At the hybrid DFT (HSE06) level, the cadmium indium gallium oxide Cd2InGa3O8 (R-3m, rhombohedral) (on the lattice of Zn2InGa3O8) shows a calculated min. direct gap of 3.651 eV.

At the optPBE-vdW level, the chromium tungsten antimonide Cr3WSb8 (P422, tetragonal) (-3.6% biaxial strain in the (110) plane) shows a V/N of 20 Å3/atom.

At the HSE03 level, Sr6SeSTe4 (C2/m, monoclinic) shows a calculated band gap Eg of 2.3 eV.

At the DFT (r2SCAN) level, the rubidium gold sulfide RbAuS (Cmcm, orthorhombic) (remark: without LO-TO splitting) shows an ω_max(Γ) of 327 cm⁻¹.

At the MACE-MPA-0 (machine-learned potential) level, BaCuBSe3 (C2/m, monoclinic) (at 4 GPa) shows a V/N of 23 Å3/atom.

At the PET-MAD-S 1.6 (machine-learned potential) level, ordered Sc0.5Al0.5N (P4/mmm, tetragonal) (+1.6% biaxial strain in the (001) plane, other dimensions held) shows a frequency of the lowest Γ-point optical mode (negative values denote imaginary frequencies) of 79.87 cm⁻¹.

According to DFT (r2SCAN), the zirconium nickel germanide ZrNiGe (P4/nmm, tetragonal) has a ρab (phonon-limited, 300 K) of 32.14 μΩ-cm, a ρc (phonon-limited, 300 K) of 65.99 μΩ-cm, an electron-phonon interaction constant lambda of 0.233 and a 300 K electron mean free path of 6.435 nm.

According to HSE06+BSE, SrZn2F6 (C2/m) (+2.4% biaxial strain in the (001) plane, other dimensions held) has a lowest direct exciton binding energy of 1.939 eV, a lowest bright exciton energy of 5.465 eV and a refractive index at 589 nm including excitonic effects of 1.519.

According to PBEsol+D3(BJ), Al3PAs2 (I-4m2, tetragonal) (remark: doubtful) has a me* of 0.31 m_e.

At the DFT (r2SCAN) level, the Ru-Cu-Al compound Ru3CuAl4 (Pmmm, orthorhombic) shows an electronic DOS in a window of about ±0.2 eV centered on the Fermi energy of 0.228 states/eV per atom.

At the HISS level, TaNb2Mo5 (I4/mmm) shows a V/N of 16 Å3/atom.

According to hybrid DFT (HSE06), CuBS2 (I-42d) (+1.5% biaxial strain in the (100) plane) has a calculated band gap Eg of 2.9 eV. Experimentally, unstrained CuBS2 (I-42d) has a band gap of 3.61 eV (powder, UV-Vis diffuse reflectance).

At the MN12-SX level, Ca2CdO3 (Immm) shows a calculated band gap Eg of 3.7 eV.

At the DFT (PBEsol) level, the Ta-Rh-Co compound Ta2RhCo (P4/mmm, tetragonal) (remark: doubtful) shows a mean carrier speed at the Fermi energy of 3.770 10⁵ m/s.

According to hybrid DFT (HSE06), ZnPd2Cu (Fm-3m) (-1.6% biaxial strain in the (110) plane) has an electronic DOS in a window of about ±0.2 eV centered on the Fermi energy of 0.120 states/eV per atom, a total energy per atom referenced to zero strain of 6.225 meV atom⁻¹ and an avg. in-plane stress (+ = tension) of -4.735 GPa.

At the SevenNet-0 (machine-learned potential) level, the Co-Ni-Pt-Cu compound Co2NiPt3Cu6 (C2/m, monoclinic) shows a heat of formation of 0.0 eV/atom.

According to DFT (PBEsol), CaPdSb2O6 (R3, rhombohedral) (remark: doubtful) has an average high-frequency dielectric constant of 7.161 and a long-wavelength index of refraction (isotropic average) of 2.676.

According to hybrid DFT (HSE06), the lithium oxide LiO (P42/mnm, tetragonal) has a calculated band gap Eg of 5.4 eV. Experiment gives LiO (P63/mmc) an optical gap of 3.0 eV (powder, 295 K, UV/Vis diffuse reflectance).

At the AK13 level, KLi2PS4 (I-42m, tetragonal) (on the lattice of KLi2AsS4) shows an average high-frequency dielectric constant of 3.188, a long-wavelength index of refraction (isotropic average) of 1.786 and a ne − no of 0.000.

According to DFT (PBEsol), the W-Fe-Ni compound WFe2Ni (P4/mmm, tetragonal) (at 2.5 GPa) has a frequency of the lowest Γ-point optical mode (negative values denote imaginary frequencies) of 157.9 cm⁻¹.

According to DFT (PBEsol), the Nb-Ir compound Nb4Ir (I4/m, tetragonal) has a bulk elastic modulus of 220 GPa.

At the DFT (PBEsol) level, HgCd4S2Se3 (R3m, rhombohedral) shows a bulk elastic modulus of 55 GPa.

At the AM05 level, the sodium lanthanum tantalum sulfide NaLa2TaS6 (R3, rhombohedral) (remark: doubtful) shows a me* of 1.66 m_e.

At the optB88-vdW level, La3Zn3Si2Ge (R32, rhombohedral) shows an electronic DOS in a window of about ±0.4 eV centered on the Fermi energy of 0.634 states/eV per atom, a Γ-point frequency of the computational cell's topmost phonon branch of 313.1 cm⁻¹ and a LaZnSi–LaZnGe mixing energy (P-6m2 endmembers as reference) of 0.019 meV atom⁻¹.

According to DFT (PBEsol), the hafnium niobium ruthenium nitride HfNb2Ru3N6 (P312, trigonal) has a bulk elastic modulus of 322 GPa.

According to DFT (PBEsol), the Ag-Sn compound AgSn2 (I4/mcm, tetragonal) (remark: doubtful: the k-mesh, or the interpolation on it, may be too coarse) has a Γ-point frequency of the computational cell's topmost phonon branch of 165.4 cm⁻¹.

According to TASK, BeZn3Te2S2 (C2) has a reciprocal of the direction-averaged inverse hole effective mass of 0.418 m_e.

According to r2SCAN+rVV10, PdTeO3 (P21/m) (-1% biaxial strain in the (001) plane) (remark: without LO-TO splitting) has an ω_max(Γ) of 698 cm⁻¹.

According to r2SCAN+D3(BJ)-ATM, K2Li2SnSe4 (C2/m) has a me* of 0.23 m_e.

According to PET-OMAD-S+D3(BJ) (machine-learned potential), the yttrium indium copper oxide YInCu2O4 (P-3m1, trigonal) (1 + 1 superlattice) has a G_VRH of 31.41 GPa, an aggregate Young's modulus Y (VRH) of 87.19 GPa, a Γ-point frequency of the computational cell's topmost phonon branch of 736.3 cm⁻¹, a Poisson's ratio (Voigt–Reuss–Hill average) of 0.388, a longitudinal acoustic velocity (polycrystalline average) of 5.435 km/s and a speed of sound (shear waves, polycrystal) of 2.325 km/s.

At the SevenNet-0 (machine-learned potential) level, LaY2TiO (P4/mmm) shows a V/N of 25 Å3/atom.

According to PET-OMAD-S (machine-learned potential), In3B2P2Sb3 (R3m, rhombohedral) has a frequency of the lowest Γ-point optical mode (negative values denote imaginary frequencies) of 24.61 cm⁻¹.